DFT results

compound; functional; mean Fermi velocity [10⁵ m/s]; shear modulus (Hill average) [GPa]; Young's modulus (Hill average) [GPa]; elastic constant C11 [GPa]; elastic constant C12 [GPa]; elastic constant C44 [GPa]; measured
delta-niobium(III) nitride; DFT-PBEsol; 9.002; 136.9; 361.7; 716.2; 146.4; 79.75; shear modulus = 165 GPa (Voigt average of elastic constants measured by neutron scattering), Young's modulus = 400 GPa (sound velocity), C11 = 608 GPa (295 K, neutron scattering), C12 = 134 GPa (295 K, neutron scattering), C44 = 117 GPa (295 K, neutron scattering)